formula & symmetry & case & theory & remark & result & expt. \\
\hline
B$_{8}$N$_{7}$P & #8 & - & RPBE & doubtful: it includes the strain energy of another functional's geometry & ΔH$_{f}$ -0.9 eV per atom & - \\
CdZnGeO$_{4}$ & #74 & under biaxial strain of +1% in the (010) plane & DFT-PBE & - & theoretical band-gap energy 0.8 eV & - \\
B1 LiCl & - & - & HSE06@PBE & - & theoretical minimum direct energy gap 7.881 eV & band gap = 9.5 eV (approximate, exciton absorption not clearly separated, optical absorption) \\
Li2PbWO6 & P4/m & - & DFT-PBEsol & - & ΔH$_{f}$ -1.7 eV per atom & - \\
Ga$_{8}$SnGeO$_{16}$ & #2 & -3% biaxial strain in (010), no Poisson relaxation & PBEsol+D3 & - & electron band mass 0.28 m_e & - \\
C15 SrIr$_{2}$ & - & -2.4% uniaxial deformation along [111] & PET-OMat-S (machine-learned potential) & - & mean atomic volume 19 A^3/atom & - \\
SbNbH8 & C2/m & - & DFT (LDA) & - & average DOS within approximately ±0.2 eV of the Fermi level 0.203 states/eV per atom & - \\
Al$_{2}$TaNbN$_{4}$O$_{2}$ & #1 & -2.4% uniaxial deformation along [100] & PET-OMat-S (machine-learned potential) & - & total energy per atom referenced to zero strain 2.793 meV/atom; stress along the uniaxial loading direction (positive for tension) -2.165 GPa & - \\
W2Mo2SeTe7 & P3m1 & - & DFT-PBE & - & electron band mass 0.56 m_e & - \\
PbSi4C5 & R3m & -1.2% biaxial strain in the (0001) plane & GFN1-xTB (tight binding) & - & mean atomic volume 12 A^3/atom & - \\
WMoP2As2 & Cm & +1% biaxial strain in the (100) plane & DFT-r2SCAN & - & maximum first-shell bond length around arsenic 2.626 angstrom; out-of-plane strain normal to (100) -0.497 % & - \\
ordered Zr$_{0.25}$Ti$_{0.75}$O$_{2}$ & #21 & -1.5% uniaxial deformation along [001] & DFT (LDA) & - & theoretical band-gap energy 2.2 eV & - \\
Al$_{4}$AsN$_{3}$ & #215 & - & MACE-MPA-0 (machine-learned potential) & without LO-TO splitting & top zone-centre optical mode 548 cm^-1 & - \\
CsCl-type LiPb & - & - & DFT-PBEsol & - & mean atomic volume 22 A^3/atom & volume = 21.84 Å³/atom (diffraction) \\
ordered PtGe$_{0.25}$Si$_{0.75}$ & #31 & under biaxial strain of +3.6% in the (010) plane & DFT-PBEsol & - & a 7.527 angstrom; lattice parameter b 5.748 angstrom; lattice constant c 5.832 angstrom; theoretical density 12.34 g/cc; mean NN distance 2.430 angstrom; minimum distance from Ge to its nearest neighbors 2.505 angstrom & - \\
TiRuO$_{4}$ & #65 & under biaxial strain of +3% in the (100) plane & RPBE & - & net magnetic moment μ 0.3 μB per atom & - \\